Calculated properties

## Hg5Cd3O8 (P1, triclinic)
HSE06+D3(BJ) results
remark: doubtful: it includes the strain energy of another functional's geometry
HgO–CdO mixing energy (Pnma endmembers as reference): 15.55 meV atom⁻¹

## HfTaNb (P3m1)
hybrid DFT (HSE06) results
remark: doubtful: it includes the strain energy of another functional's geometry
formation energy from the elements: 0.09 eV/atom

## InGaAl2O6 (C2/c)
hybrid DFT (HSE06) results
shortest nearest-neighbor distance: 1.758 Å

## Co9MoTa2 (0001) surface (P-3m1, trigonal), 6.2 Å film
hybrid DFT (HSE06) results
total magnetic moment per atom: 0.99 Bohr magnetons per atom

## BiSnAg2Te4 (P2/m, monoclinic), tungsten substitutional on bismuth (WBi), 1 in 4
r2SCAN+SOC results
remark: doubtful: it includes the strain energy of another functional's geometry
substitution energy E_sub: 1.90 eV

## ZrInAgTe3 (P2_1/m, monoclinic)
DFT (PBEsol) results
calculated band gap: 0.00 eV

## CsCl-type AlRu, rhenium substitutional on aluminum (ReAl), 1 in 16
optB88-vdW results
D(E) averaged from about 0.4 eV below to about 0.4 eV above EF: 0.669 states/eV per atom

## Pb5S2SeTe2 (C2/m), (010) surface, 8.7 Å film
DFT (PBEsol) results
surface energy σ: 0.33 J m-2

## Al3IrTi2 (P6_3/mmc, hexagonal), cobalt substitutional on iridium (CoIr), 1 in 6
DFT (PBEsol) results
D(E) averaged from about 0.4 eV below to about 0.4 eV above EF: 0.931 states/eV per atom
spin polarization near the Fermi level: 0.03 %
net μ_spin per cell: 7.083 μ_B
largest single-site spin moment (m_max): 0.453 μ_B

## Au6La (1 0 0) surface (C2/c, monoclinic), 7.7 Å film
OFR2 results
remark: doubtful
D(E) averaged from about 0.2 eV below to about 0.2 eV above EF: 0.282 states/eV per atom

## IrW, (110) slab, about 8 Å thick ({100} on the underlying cubic axes), with Ni for the outermost Ir
hybrid DFT (HSE06) results
D(E) averaged from about 0.2 eV below to about 0.2 eV above EF: 0.457 states/eV per atom

## wolframite-type MoNiO4, zinc substitutional on nickel (ZnNi), 1 in 4
r2SCAN0 results
remark: not the ground state
calculated largest gap near EF: 4.246 eV
calculated occupied-unoccupied gap: 4.246 eV
net μ_spin per cell: 6 μ_B
largest single-site spin moment (m_max): 1.775 μ_B
expt.: undoped MoNiO4 (P2/c): band gap 1.7 eV (polycrystal, 295 K, optical reflectance edge)

## PtSnS2Se2 (Cm, monoclinic), two-dimensional (2D) nanosheet, 4 layers
HISS results
calculated band gap: 0.76 eV

## hexagonal-diamond Ge (P63/mmc), Ru substituting for Ge, 1 in 48
hybrid DFT (HSE06) results
remark: doubtful: it includes the strain energy of another functional's geometry
substitution energy E_sub: 1.20 eV

## Fe3Si (Fm-3m, cubic), aluminum substitutional on iron (AlFe) (next to 8 Fe), 1 in 24
DFT (PBEsol) results
D(E) averaged from about 0.4 eV below to about 0.4 eV above EF: 0.875 states/eV per atom
spin polarization near the Fermi level: 34.99 %
net μ_spin per cell: 28.39 μ_B
largest single-site spin moment (m_max): 2.497 μ_B

## ZnV4GeC2 (P-6m2, hexagonal), nitrogen substitutional on carbon (N_C), 1 in 8
hybrid DFT (HSE06) results
substitution energy E_sub: -0.95 eV